First-principles data

[GGA-PBEsol] tetragonal BaSrIrO4 (space group I4mm, no. 107), (001) in-plane biaxial strain of +1.2%: lattice parameter a = 3.981 Å, lattice parameter c = 12.79 Å, density ρ = 7.883 g/cm^3, average distance from each atom to its closest neighbor = 2.152 Å, minimum distance from Ba to its nearest neighbors = 2.494 Å, longest center-to-vertex distance in the Ba coordination polyhedron = 2.829 Å
[GGA-PBEsol] rhombohedral CdZnSeTe (space group R3m, no. 160), uniaxially strained by +0.5% along [1-100]: lattice parameter a = 4.314 Å, lattice parameter c = 21.00 Å, density ρ = 5.677 g/cm^3, average distance from each atom to its closest neighbor = 2.538 Å, minimum distance from Cd to its nearest neighbors = 2.642 Å, longest center-to-vertex distance in the Cd coordination polyhedron = 2.803 Å
[GGA-PBEsol] rhombohedral In2CTe (space group R3m, no. 160), (0001) in-plane biaxial strain of +1.5%: lattice parameter a = 4.006 Å, lattice parameter c = 21.53 Å, density ρ = 6.147 g/cm^3, average distance from each atom to its closest neighbor = 2.373 Å, minimum distance from In to its nearest neighbors = 2.173 Å, longest center-to-vertex distance in the In coordination polyhedron = 2.336 Å
[GGA-PBEsol] hexagonal Ga2Se3 (space group P6_122, no. 178), at a pressure of 1.5 GPa: lattice parameter a = 6.604 Å, lattice parameter c = 18.75 Å, density ρ = 5.294 g/cm^3, average distance from each atom to its closest neighbor = 2.378 Å, minimum distance from Se to its nearest neighbors = 2.349 Å, longest center-to-vertex distance in the Se coordination polyhedron = 2.484 Å
[GGA-PBE] ZrTiN2O (space group Cc): lattice parameter a = 9.089 Å, b = 5.415 Å, lattice parameter c = 5.755 Å, density ρ = 5.158 g/cm^3, average distance from each atom to its closest neighbor = 1.966 Å, conventional unit cell angle β = 123.6 degrees
[GGA-PBE] rhombohedral ScGa3O6 (space group R3, no. 146), uniaxially strained by +0.75% along [11-20]: lattice parameter a = 5.129 Å, lattice parameter c = 13.81 Å, density ρ = 5.513 g/cm^3, average distance from each atom to its closest neighbor = 1.964 Å, minimum distance from Ga to its nearest neighbors = 1.943 Å, longest center-to-vertex distance in the Ga coordination polyhedron = 2.152 Å
[GGA-PBE] orthorhombic TiNbO4 (space group Cmmm, no. 65), uniaxially strained by +2% along [001]: lattice parameter a = 6.649 Å, b = 6.767 Å, lattice parameter c = 3.047 Å, density ρ = 4.960 g/cm^3, average distance from each atom to its closest neighbor = 2.012 Å, minimum distance from O to its nearest neighbors = 2.003 Å
[GGA-PBEsol] tetragonal HfSnS4 (space group P-4m2, no. 115), at a pressure of 3 GPa: lattice parameter a = 4.287 Å, lattice parameter c = 6.559 Å, density ρ = 5.860 g/cm^3, average distance from each atom to its closest neighbor = 2.482 Å, minimum distance from Hf to its nearest neighbors = 2.445 Å, longest center-to-vertex distance in the Hf coordination polyhedron = 2.445 Å
[GGA-PBE] beta-Li2TiO3 (space group C2/c, no. 15), (100) in-plane biaxial strain of +2%: lattice parameter a = 5.047 Å, b = 9.012 Å, lattice parameter c = 9.994 Å, density ρ = 3.276 g/cm^3, average distance from each atom to its closest neighbor = 2.005 Å, minimum distance from O to its nearest neighbors = 1.958 Å [lab value: Li2TiO3 (C2/c): a = 5.049, b = 8.807, c = 9.715 Å (powder X-ray diffraction, on the paper's own axes); unstrained Li2TiO3 (C2/c): density 3.42 g/cm³]
[GGA-PBE] trigonal SrMg2N2 (space group P-3m1, no. 164), (0001) in-plane biaxial strain of -3.6%: lattice parameter a = 3.508 Å, lattice parameter c = 6.532 Å, density ρ = 3.917 g/cm^3, average distance from each atom to its closest neighbor = 2.229 Å, minimum distance from N to its nearest neighbors = 2.106 Å, longest center-to-vertex distance in the N coordination polyhedron = 2.320 Å [lab value: unstrained SrMg2N2 (P-3m1): a = 3.622, c = 6.359 Å]
[DFT-LDA] trigonal Ga2AlN3 (space group P3m1, no. 156), uniaxially strained by -1.2% along [11-20]: lattice parameter a = 3.130 Å, lattice parameter c = 15.28 Å, density ρ = 5.385 g/cm^3, average distance from each atom to its closest neighbor = 1.898 Å, minimum distance from Ga to its nearest neighbors = 1.911 Å, longest center-to-vertex distance in the Ga coordination polyhedron = 1.940 Å
[GGA-PBEsol] ScIn3O6 (space group R3), -2% uniaxial strain along [0001]: lattice parameter a = 5.493 Å, lattice parameter c = 14.22 Å, density ρ = 6.510 g/cm^3, average distance from each atom to its closest neighbor = 2.101 Å, minimum distance from In to its nearest neighbors = 2.124 Å, longest center-to-vertex distance in the In coordination polyhedron = 2.269 Å
[r2SCAN meta-GGA] monoclinic Y2SiGeO7 (space group Cm, no. 8), uniaxially strained by -3% along [010]: lattice parameter a = 6.982 Å, b = 8.798 Å, lattice parameter c = 4.896 Å, density ρ = 4.394 g/cm^3, average distance from each atom to its closest neighbor = 1.777 Å, minimum distance from Y to its nearest neighbors = 2.209 Å
[PBE+D3(BJ)] WMoS3Se (space group Cm), +1.5% biaxial strain in the (100) plane: lattice parameter a = 24.24 Å, b = 3.234 Å, lattice parameter c = 5.603 Å, density ρ = 6.902 g/cm^3, average distance from each atom to its closest neighbor = 2.433 Å, minimum distance from W to its nearest neighbors = 2.403 Å
[PBE+U] rhombohedral EuMn6Fe6B6 (space group R-3m, no. 166): lattice parameter a = 9.634 Å, lattice parameter c = 7.649 Å
[GGA-PBEsol] trigonal Li2SnN2 (space group P-3m1, no. 164): lattice parameter a = 3.257 Å, lattice parameter c = 5.441 Å, density ρ = 5.336 g/cm^3, average distance from each atom to its closest neighbor = 2.093 Å, minimum distance from Sn to its nearest neighbors = 2.249 Å, longest center-to-vertex distance in the Sn coordination polyhedron = 2.249 Å